Computed values

- Ga3Al2N4P in R3m, no. 160, at 9 GPa: PBEsol calculated band gap 0.00 eV
- NiRu7 in Fm-3m, no. 225: PBEsol formation energy 0.16 eV/atom
- A15 Nb3Au, -1.2% biaxial strain parallel to (001): SevenNet-l3i5 (machine-learned potential) volume 18.0 Å³/atom; vs experiment: unstrained Nb3Au (Pm-3n): volume = 17.73 Å³/atom (diffraction)
- manganese fluorotitanate in P-1, no. 2, -1% biaxial strain parallel to (010): PBEsol largest spin moment on one atom 4.274 μB, energy relative to the unstrained cell 0.387 meV/atom, mean in-plane stress, positive in tension -0.380 GPa